Calculated properties

Compound & Space group & System & Theory & Atomic volume [Å^3/atom] & measured \\
\hline
Ni$_8$AuInSn$_2$ intermetallic & P3m1, #156 & - & vdW-DF2 & 16 & - \\
ilmenite cadmium titanate & R$\bar{3}$, #148 & under 8 GPa & PET-OMAD-S (machine-learned potential) & 11 & CdTiO3 (R-3) at ambient pressure: volume 11.85 Å³/atom (diffraction) \\
C$_6$H$_{16}$Al$_2$Cl$_4$N$_2$ & P$\bar{1}$, #2 & under 0.5 GPa & PET-OMAD-S+D3(BJ) (machine-learned potential) & 10 & - \\
magnesium telluride (MgTe) & R3m, #160 & - & vdW-DF3-opt1 & 33 & MgTe (P63mc): volume 33.00 Å³/atom (diffraction) \\
ordered Al$_{0.5}$Ga$_{0.5}$Te & Cm, #8 & (001) biaxial strain, ε = -1.5% & SevenNet-l3i5+D3(BJ) (machine-learned potential) & 30 & - \\
ordered Ta$_{0.5}$Nb$_{0.5}$As & Imm2, #44 & (001) biaxial strain, ε = +2.4% & LDA & 17 & - \\
ordered TaAs$_{0.5}$P$_{0.5}$ & Imm2, #44 & Imm2 atomic arrangement with 33% mixed pairs & PET-OMat-S (machine-learned potential) & 17 & - \\
W$_5$Mo intermetallic & C2/m, #12 & - & PET-OMat-S (machine-learned potential) & 16 & - \\